Computed values

Formula & Symmetry & Case & Functional & Cell volume per atom [Å³ per atom] & measured \\
\hline
La$_3$Sn & Pm$\bar{3}$m & - & PET-OMat-S (machine-learned potential) & 32.0 & volume 33.65 Å³/atom (diffraction) \\
MnVAsP & P3m1 & at 3 gigapascals & CHGNet 0.3.0 (machine-learned potential) & 13.3 & - \\
TaTiN$_2$ & P4/mmm & - & revPBE & 10.4 & - \\
Cu$_3$TaAs$_2$I$_2$ & Cmm2 & biaxial ε$_∥$ = +0.75%, (010) plane & PW91 & 25.9 & - \\